[rSCAN] hexagonal GaAg2 in P-62m, No. 189: average DOS within approximately ±0.2 eV of the Fermi level = 0.274 states/eV per atom
[PBEsol] trigonal Mg2Cd2S3Te in P3m1, No. 156: ρ = 4.008 g/cc, mean nearest-neighbor separation = 2.522 Å, length of lattice vector a = 4.189 Å, lattice parameter c = 13.56 Å, mean Mg-site bond distance (CN = 4) = 2.530 Å
[Tersoff (force field)] trigonal ordered Si0.5Ge0.5 in P-3m1, No. 164, (11-20) plane strained biaxially by +2.4% (remark: without LO-TO splitting): highest optical phonon frequency at Γ = 491 cm-1; vs observed: Si0.5Ge0.5 (diamond-type random alloy, Fd-3m): highest zone-centre phonon = 490 cm⁻¹ (film, 300 K, Raman scattering)
[PBE] tetragonal AlY2Pd3I2 in I-4m2, No. 119: average DOS within approximately ±0.2 eV of the Fermi level = 0.397 states/eV per atom
[LDA] monoclinic AlGa2ScN4 in Cm, No. 8 (remark: doubtful): electron band mass = 0.43 m_0
[PET-OMat-S+D3(BJ) (machine-learned potential)] monoclinic ordered InSb0.4As0.6 in C2, No. 5: K_0 = 49 GPa
[PBE] tetragonal NbRb3O8 in I-42m, No. 121: formation energy = -1.41 eV per atom
[PBE] Sr2ZrRuO6 in I4/m, -2.4% biaxial strain in the (100) plane, other dimensions held: theoretical band-gap energy = 0.00 eV
[MACE-MPA-0 (machine-learned potential)] orthorhombic AgMo in Cmmm, No. 65, under uniaxial strain of -1.2% in the [100] direction (remark: without LO-TO splitting): highest optical phonon frequency at Γ = 171 cm-1
[r2SCAN] NbWAl in P-6m2: lowest ω_opt(Γ) (< 0 if imaginary) = -225.8 cm-1
[r2SCAN] InGaAlSb3 in P3m1: VRH shear modulus G = 28.18 GPa, Hill-averaged Young's modulus = 71.25 GPa, C11 = 92.53 GPa, C12 = 31.66 GPa, C13 = 26.83 GPa
[PET-OMAD-S (machine-learned potential)] monoclinic ordered Hf0.5Zr0.5O2 in P21, No. 4, (001) plane strained biaxially by +1.2%: volume per atom = 11.2 Å^3/atom
[PET-OMAD-S (machine-learned potential)] rhombohedral TaScC2 in R-3m, No. 166, (0001) plane strained biaxially by +0.8% (remark: without LO-TO splitting): highest optical phonon frequency at Γ = 709 cm-1
[PBE] YInGa2Al2P6 in Cm, -2.4% biaxial strain in the (010) plane: theoretical minimum direct band gap = 1.248 eV
[rev-vdW-DF2] orthorhombic boron nitride in Fmm2, No. 42, under biaxial strain of -3.6% in the (010) plane, other dimensions fixed: lowest ω_opt(Γ) (< 0 if imaginary) = 715.0 cm-1
[MACE-MPA-0 (machine-learned potential)] orthorhombic lithium metaplumbate in Cmc21, No. 36 (remark: without LO-TO splitting): highest optical phonon frequency at Γ = 585 cm-1
[PBE] Nowotny–Juza lithium zinc phosphide, (001) plane strained biaxially by -2%: theoretical minimum direct band gap = 1.627 eV
[PBE] orthorhombic GeVP3 in Pnma, No. 62: volume per atom = 18.1 Å^3/atom
[LAK] tetragonal Ti3CaSr2O9 in P4/mmm, No. 123, at 4.5 GPa: electron band mass = 0.61 m_0
[PBEsol] PdMnSbBi in P3m1, +0.75% biaxial strain in the (0001) plane: theoretical band-gap energy = 0.00 eV
[HSE06@PBE] MgZnIn4O8 in F-43m: theoretical minimum direct band gap = 2.976 eV
[r2SCAN] orthorhombic NbZrTi2Ge2Si6 in C222, No. 21: volume per atom = 15.2 Å^3/atom
[HSE06@PBE] cubic potassium hexafluoromolybdate(III) in Fm-3m, No. 225: highest spin magnetic moment among all atomic sites = 2.454 μB
[PBEsol] tetragonal V2NbTaO10 in P4, No. 75: length of lattice vector a = 6.793 Å, lattice parameter c = 4.002 Å, ρ = 4.816 g/cc, mean nearest-neighbor separation = 1.738 Å